Simulation summary

crystal  space group  case  functional  calculated smallest direct gap [eV]  experiment
monoclinic K$_{2}$Pt$_{4}$SeS$_{5}$  Cm  -  DFT-HSE06  2.127  -
KBrCl6  C2/m  -  DFT-PBEsol  1.754  -
beta-beryllia  -  -  DFT-r2SCAN  8.078  BeO (wurtzite, P63mc): band gap = 10.6 eV
C10H4F2O2S  Pnma  -  DFT (LDA)  3.427  -
tetragonal Ca$_{2}$SnSiP$_{4}$  I-4  on the lattice of Cd2SnSiP4  GLLB-SC  2.973  -
rhombohedral CaBi$_{2}$TiO$_{6}$  R3  at 8 GPa  DFT-r2SCAN  3.239  -
orthorhombic CH$_{2}$ClI  Pna2$_{1}$  -1% biaxial strain in the (001) plane  r2SCAN+D3(BJ)  3.733  -
orthorhombic Ti$_{3}$Pt$_{3}$Ge$_{2}$Si  Imm2  +1.6% biaxial strain in the (001) plane  DFT-r2SCAN  1.303  -